Calculated properties

formula  space group  case  functional  result  observed
calcite LuBO3  No. 167  +1% (0001) biaxial strain  r²SCAN  out-of-plane strain ε_⊥ for the (0001) orientation -1.222 %  -
NbMoS2Se2  No. 156  -3.6% (0001) biaxial strain  PBE+D3(BJ)  out-of-plane strain ε_⊥ for the (0001) orientation 1.400 %  -
Bi5Sb3  No. 160  uniaxial strain ∥ [11-20]: +0.8%  r²SCAN  volume per atom 35.0 Å3/atom  -
MnP-type NiSi  -  at 2 GPa  MS2  density of electronic states g(E) within roughly 0.2 eV on either side of the Fermi level 0.263 states/eV per atom  -
RbNbF3  No. 221  uniaxial strain ∥ [110]: -1.2%  PBE  density of electronic states g(E) within roughly 0.2 eV on either side of the Fermi level 1.230 states/eV per atom; E(ε) − E(0) 0.038 meV per atom; uniaxial stress (tension positive) 0.058 GPa  -
K2Ge2CS  No. 156  lattice parameters set to K2Sn2CS values  PBE  density of electronic states g(E) within roughly 0.2 eV on either side of the Fermi level 0.605 states/eV per atom  -
NbInBi  No. 9  -  PBE  average In-site bond length (4 nearest neighbors) 2.996 Å  -
24R-SiC  -  -1.5% (0001) biaxial strain  Vashishta (force field)  volume per atom 10.1 Å3/atom  unstrained SiC (24-layer polytype, R3m): volume 10.37 Å³/atom (diffraction)